With HSE06, we obtain for BaCaBeSb2 (Cmc21) (+1.6% biaxial strain in the (100) plane, other dimensions held) a calculated direct band gap of 0.967 eV.
Calculations on As3Ga3InP (No. 156) with r²SCAN yield a unit-cell parameter a of 4.030 angstrom, a c-axis length of 13.36 angstrom, a density of 5.123 g cm⁻³ and a ⟨d_NN⟩ of 2.465 angstrom.
Calculations on GeMgPdPt (No. 47) with PBEsol yield a N(E) within ~0.2 eV of E_F of 0.456 states/eV per atom, an average v_F of 6.186 10⁵ m/s, an arithmetic mean of the Voigt and Reuss shear moduli of 35.15 GPa, a Hill Young's modulus E_H of 97.70 GPa, an isotropically averaged Drude plasma energy of 6.572 eV and a mean ρ_0 × λ over crystal directions of 9.664 10⁻¹⁶ Ω m².
With r²SCAN, we obtain for Al2GaN2P (No. 4) a ΔH_f of -1.0 eV atom⁻¹.
Calculations on BrClH2Na4O2 (No. 6) (uniaxial [010] strain of -1%) with HSE06 yield a unit-cell parameter a of 6.263 angstrom, a cell length b of 3.662 angstrom, a c-axis length of 7.424 angstrom, a density of 2.468 g cm⁻³, a ⟨d_NN⟩ of 1.872 angstrom and a minimum first-shell distance around O of 0.961 angstrom.
With GW (G0W0@r2SCAN), we obtain for N2SrZr (No. 166) a calculated energy gap of 0.8 eV.
Calculations on C4Nb2TiW (No. 8) with PET-OMat-S (machine-learned potential) yield a lowest zone-centre optic mode frequency (negative when imaginary) of 129.4 cm-1.
Calculations on Sn3SeS5 (R3) with LDA yield a lowest zone-centre optic mode frequency (negative when imaginary) of 71.59 cm-1.
Calculations on Li2Rb2SeTe (No. 74) (uniaxial [001] strain of +2%) with LDA yield a strain-induced change in total energy of 0.762 meV atom⁻¹ and an applied uniaxial stress (σ > 0 for tension) of 0.517 GPa.
Measurements on unstrained BiInO3 (Pna21) find a volume of 13.99 Å³/atom (diffraction). Calculations on orthorhombic perovskite BiInO3 (No. 33) ((010) biaxial strain, ε = +0.5%) with PBEsol yield a V/N of 14 A^3/atom.
With r²SCAN, we obtain for CaCu5-type Pt5Sr ((10-10) biaxial strain, ε = +1.2%) (remark: without LO-TO splitting) a maximum zone-center phonon frequency (no LO-TO splitting) of 206 cm-1.
Calculations on AuCuRb2Se2 (No. 12) with r²SCAN yield a V/N of 34 A^3/atom.
With PET-OMAD-S (machine-learned potential), we obtain for BiIrTe (No. 198) a longitudinal sound speed in the polycrystalline material of 3.992 km/s, a shear sound speed (polycrystalline) of 2.263 km/s and a Θ_D (elastic) of 262.6 K.
With LDA, we obtain for AsLiSr (No. 129) (at the lattice parameters of LiSrP) a lowest zone-centre optic mode frequency (negative when imaginary) of 99.34 cm-1.
Calculations on BrCl4IRb2S (No. 107) with r²SCAN yield a CBM effective mass of 0.43 m₀.
Calculations on LiSrCuCl3F3 (P1) with HISS (remark: not the ground state; doubtful: this method may have relaxed the cell to another structure than the given one) yield a largest local magnetic moment (spin contribution) of 1.042 Bohr magnetons.
Measurements on GeY (Cmcm) find a band gap of 0 eV (metallic, no gap). With HSEsol, we obtain for GeY (No. 11) a calculated energy gap of 0.0 eV.
Calculations on full-Heusler GeRu2Ti (shear strain of +1.8% between the [110] and [001] directions) with HSE06 (remark: doubtful) yield a calculated direct band gap of 0.829 eV.
With r²SCAN, we obtain for TeTi (No. 187) a compression modulus of 94 GPa.
With MS0, we obtain for Ag2I4Pb (No. 12) a CBM effective mass of 0.41 m₀.
Calculations on Al2S4Zn (No. 166) with evGW0@r2SCAN yield a calculated direct band gap of 3.168 eV.
Calculations on Fe3GaGe2 (No. 65) with r²SCAN yield a unit-cell parameter a of 4.991 angstrom, a cell length b of 8.642 angstrom, a c-axis length of 4.056 angstrom, a density of 7.262 g cm⁻³, a ⟨d_NN⟩ of 2.489 angstrom and an average bond length from Ga to its 6 closest atoms of 2.495 angstrom.
Calculations on ordered Sn0.25Si0.75 (No. 164) with LDA yield a V/N of 23 A^3/atom.
Calculations on CuTiZn (No. 99) (at the lattice parameters of TiRhZn) with HSE06 yield a N(E) within ~0.2 eV of E_F of 0.402 states/eV per atom, a degree of spin polarisation around E_F of 21.76 % and a largest local magnetic moment (spin contribution) of 0.875 Bohr magnetons.